Computed values

| crystal | symmetry | case | experiment | theory | mean atomic volume [Å3/atom] |
|---|---|---|---|---|---|
| beta-Zr$_{2}$N$_{2}$S | - | -1.5% uniaxial strain along [1-100] | unstrained Zr2N2S (P63/mmc): volume 14.47 Å³/atom (diffraction) | r²SCAN | 14.5 |
| trigonal zirconium titanium nitride (Zr$_{5}$TiN$_{6}$) | No. 164 | - | - | SevenNet-l3i5 (machine-learned potential) | 11.8 |